We ran DFT (PBEsol) on rhombohedral Al3As7Ga2In2 in R3m and found that its atomic volume is 24.3 A^3/atom.
We ran PET-OMat-S (machine-learned potential) on monoclinic Au3MoNi in C2/c and found that its atomic volume is 16.1 A^3/atom.
When orthorhombic AsNb5 in Cmmm is calculated with r2SCAN meta-GGA, the atomic volume is 17.4 A^3/atom.
When triclinic Al2Ga2PSb3 in P1 (P1 configuration, 42% heteroatomic pairs) is calculated with r2SCAN meta-GGA, the atomic volume is 26.7 A^3/atom.
We ran CHGNet 0.3.0 (machine-learned potential) on monoclinic Cu7Pt5 in Cm (+3% (001) biaxial strain) and found that its atomic volume is 13.7 A^3/atom.
When antiperovskite Ca3OSn in Pm-3m is calculated with DFT-LDA, the atomic volume is 20.8 A^3/atom. As measured, it has a volume of 22.59 Å³/atom (diffraction).
When hexagonal AlCu2Ti in P63/mmc (-0.75% (0001) biaxial strain) is calculated with EAM (force field), the atomic volume is 15.3 A^3/atom. As measured, unstrained AlCu2Ti (Fm-3m) has a volume of 13.66 Å³/atom (diffraction).
When ZnS in P3m1 is calculated with DFT (PBEsol), the atomic volume is 19.2 A^3/atom. When ZnS (16-layer polytype, P63mc) is measured, the volume is 19.78 Å³/atom (diffraction).
We ran DFT (PBEsol) on tetragonal Cr3P2 (chromous phosphide) in P4/mbm and found that its atomic volume is 11.5 A^3/atom.
When trigonal Al3Ga2InN6 in P3m1 (-1.5% (0001) biaxial strain) is calculated with SevenNet-0 (machine-learned potential), the atomic volume is 11.6 A^3/atom.
We ran HSE06 hybrid DFT on tetragonal GeO8Zr3 in I-42m and found that its atomic volume is 10.9 A^3/atom. In experiments on it, the volume is 10.91 Å³/atom (diffraction).
When orthorhombic CuRhSe4Sn in Imma is calculated with DFT (PBEsol), the atomic volume is 21.3 A^3/atom.